First-principles data

Q: What does r²SCAN give for CuZr4S8 (P3m1, no. 156)?
A: The smallest principal value of ħω_p is 0.95 eV, the intermediate-to-maximum principal plasma frequency ratio is 1, the solar absorptance of a flat surface is 70 %, the visible light transmittance of a film 10 nm thick is 41 %, the Q_LSP (−ε′/ε″) at 633 nm is 0.00 and the power reflection coefficient at 633 nm is 36 %.

Q: What does r²SCAN give for the (10-17) facet of Fe5Co4Ge (R-3m, no. 166)?
A: The E_surf is 2.5 J m⁻².

Q: What does linear response in r2SCAN give for Li5Ba3Cu2 (P4/mbm, no. 127)?
A: The λe-ph is 0.30.

Q: What does r²SCAN give for 2H-TaS2 (P63/mmc) (wavelength: 800, thickness: 10)?
A: The smallest principal value of ħω_p is 1.21 eV, the intermediate-to-maximum principal plasma frequency ratio is 1, the optical transmission window width above the lowest-energy plasmon is 0.73 eV, the power reflection coefficient at 800 nm is 17 %, the Q_LSP (−ε′/ε″) at 800 nm is 0.00 and the CIE 1976 lightness (L*) is 55.

Task: estimate the r²SCAN result for AgAsO3 (R-3, no. 148).
Answer: D_calc 6.43 g/cm3, E_hull (compound itself excluded from the hull) -19 meV/atom and cohesive energy per atom 3.84 eV atom⁻¹

Task: estimate the HSE result for silver orthosilicate (P42/n, no. 86).
Answer: largest eigenvalue of the κl tensor at room temperature (HSE06 + BTE) 1.37 W/m·K

Q: What does r2SCAN+D4 give for GeSb2Te4 (R3m)?
A: The D_calc is 6.22 g/cm3 and the E_hull (compound itself excluded from the hull) is 16 meV/atom.
Experimentally, GeSb2Te4 (stable, layered, R-3m) has a density of 6.467 g/cm³ (calculated from lattice parameters).

Task: estimate the r²SCAN result for Y4ZnGa3 (Imm2, no. 44).
Answer: V/N 24 Å3/atom

Task: estimate the r²SCAN result for Y2Ni2Sn (Immm).
Answer: transport spin polarisation Pt (negative for minority spin) 0.00 %, smallest principal plasma frequency 2.91 eV, free-carrier plasma frequency along the direction where it is highest 4.04 eV, product of bulk resistivity and electron mean free path 15.9 10⁻¹⁶ Ω m², best-axis ρλ product 13.8 10⁻¹⁶ Ω m² and highest ρλ among the transport axes 22.2 10⁻¹⁶ Ω m²

Q: What does an optimally tuned hybrid with spin-orbit coupling give for BGGSe (P1, no. 1)?
A: The computed band gap is 3.3 eV.
Experimentally, BaGa2GeSe6 (alloy, R3) has a band gap of 2.22 eV.

Q: What does r2SCAN, from the Fermi surface give for RbPd4Sb12 (Im-3, no. 204)?
A: The mean plasma frequency is 3.55 eV.

Task: estimate the r²SCAN result for MAX-phase niobium gallium carbide.
Answer: energy width of the hyperbolic regime 0.00 eV, chroma C* 1, CIE 1976 lightness (L*) 74.7, CIELAB a* -1, CIELAB yellow-blue coordinate b* -1 and smallest principal value of ħω_p 2.99 eV